First-principles data

(100) tetragonal Na$_2$CdGeO$_4$ surface [I-4], 12.8 Å thin film / HSE (remark: doubtful: it includes the strain energy of another functional's geometry) / surface energy 1.0 J/m²
hexagonal TiMo$_2$TaS$_8$ [P-6m2], neutral antisite tantalum on the molybdenum sublattice, 36-atom supercell / BEEF-vdW / density of states within about 0.4 eV of the Fermi level 0.419 states/eV per atom
HfGe3O8 [C2/m], neutral H interstitial, 36-atom cell, from the pure elements / optB88-vdW (remark: doubtful: it includes the strain energy of another functional's geometry) / formation energy 1.6 eV
scheelite-type CaMoO$_4$ [I4$_1$/a], titanium dopant on a calcium site, 1 out of 4 / r²SCAN / lattice constant a 5.152 Å / lattice constant c 11.07 Å / mean distance from the doped site to its 8 nearest neighbours 2.274 Å / change in volume per atom -5.903 %
tetragonal Ca$_2$YCu$_2$ [P4/mbm], neutral oxygen interstitial, 30-atom supercell, elemental reference states / MACE-MPA-0 (machine-learned potential) / formation energy -5.8 eV
tetragonal Mn$_3$Co$_5$Ni$_2$ [P4mm], iron dopant on a cobalt site (site 1 of 5), x_Fe = 20% / GGA-PBEsol (remark: not the ground state; doubtful) / lattice constant a 2.424 Å / lattice constant c 17.62 Å / mean distance from the doped site to its 12 nearest neighbours 2.477 Å / change in volume per atom 0.520 %
tetragonal ScTiTaO$_6$ [P4$_2$nm] / GGA-PBEsol / volume 11 Å³ per atom
(010) monoclinic W$_2$CoNi surface [C2/m], 5.5 Å thin film / HSE / magnetic moment 0.5 μB per atom
CsLiCdO2 [P-1], (010) surface, 16.9 Å film / BLYP+D3(BJ) (remark: doubtful: it includes the strain energy of another functional's geometry) / surface energy 0.9 J/m²
rhombohedral Ba$_3$W$_2$O$_9$ [R-3c] / r²SCAN / lattice constant a 10.16 Å / lattice constant c 13.99 Å; vs experimental value: a = 10.13, c = 13.96 Å (diffraction)
(11-20) hexagonal KScO$_2$ surface [P6$_3$/mmc], 4.8 Å thin film / r²SCAN / computed band gap 2.6 eV
1T-ZrTe$_2$, lithium dopant on a zirconium site, 1 out of 9 / GGA-PBEsol / density of states within about 0.4 eV of the Fermi level 0.374 states/eV per atom
Ir [I4/mmm], Re substituting for Ir, 1 in 36 / r2SCAN+D3(BJ)-ATM+SOC / density of states within about 0.4 eV of the Fermi level 0.877 states/eV per atom
L12 Ni3Ge [Pm-3m], Li substituting for Ge, 1 in 8 / r2SCAN+rVV10 / substitution energy 1.4 eV
monoclinic Cu$_2$SnTe$_3$ [Cm], sulfur dopant on a tellurium site (next to 3 Cu and 1 Sn), 1 out of 15 / DFT-LDA / density of states within about 0.4 eV of the Fermi level 0.226 states/eV per atom
monoclinic Y$_3$Pt$_2$Ni [P2$_1$/m] / r2SCAN+rVV10 / density of states within about 0.4 eV of the Fermi level 0.614 states/eV per atom
CaMg4Au2 [P42/mnm], (001) surface, 4.4 Å film / HSE (remark: doubtful) / work function 3.5 eV
Y$_2$Ni$_6$B, film with its surfaces parallel to the (111) planes, thickness ≈ 9 Å, indices referred to the ordered cell / HSE12 / work function 3.7 eV
monoclinic Sr$_3$IrO$_6$ [C2/m] / DFT-LDA / magnetic moment 0.2 μB per atom
hexagonal Co$_3$Zn [P-6m2], nickel dopant on a cobalt site (next to 12 Co), x_Ni = 3.7% / r²SCAN / density of states within about 0.4 eV of the Fermi level 0.743 states/eV per atom / spin polarisation near the Fermi level -62.23 % / net spin moment of the cell 46.38 μB / largest spin moment on one atom 1.938 μB
(11-20) rhombohedral InGa$_3$P$_3$As surface [R3m], 4.0 Å thin film / r²SCAN / surface energy 0.6 J/m²
trigonal TaSi$_2$ [P3$_2$12], manganese dopant on a tantalum site, 1 out of 9 / HSE / density of states within about 0.4 eV of the Fermi level 0.215 states/eV per atom
Sn3Si13 [Cm], neutral Li interstitial, 32-atom cell, Si-rich / r2SCAN+rVV10 (remark: doubtful: it includes the strain energy of another functional's geometry) / formation energy 0.2 eV
Pt$_4$NiCu$_4$, film with its surfaces parallel to the (001) planes, thickness ≈ 7 Å, indices referred to the ordered cell / r²SCAN / work function 5.1 eV
(100) tetragonal Tl$_2$HgGeTe$_4$ surface [I-42m], 4.2 Å thin film / HISS / computed smallest direct gap 1.397 eV
(311) Pd surface, 3.5 Å thin film / r2SCAN+SOC / work function 4.7 eV; vs experimental value: Pd (Fm-3m): work function 4.98 eV (average value)
hexagonal PuCl$_3$ [P6$_3$/m], neutral helium interstitial, in the plutonium-rich limit, using a cell of 24 atoms / PET-OMat-S (machine-learned potential) / formation energy 0.2 eV
monoclinic Mo$_2$Ru$_3$Si$_3$Ge$_2$ [P2/m] / DFT-LDA / density of states within about 0.4 eV of the Fermi level 0.629 states/eV per atom
(001) monoclinic GaAlCl$_4$ surface [P2$_1$/c], 14.1 Å thin film / vdW-DF3-opt2 / ionization energy 7.3 eV
monoclinic SrLaY$_2$Co [P2/m], scandium dopant on a lanthanum site, 1 out of 6 / vdW-DF2 / density of states within about 0.4 eV of the Fermi level 1.243 states/eV per atom
tetragonal CuO [P4$_2$/mmc], tin dopant on a copper site, 1 out of 16 / GGA-PBEsol / substitution energy -0.5 eV
monoclinic Eu$_2$SiS$_4$ [P2$_1$/m], lutetium dopant on a europium site (site 2 of 2), x_Lu = 12.5% / HSE / computed widest gap near the Fermi level 0.976 eV / computed gap between filled and empty levels 0.000 eV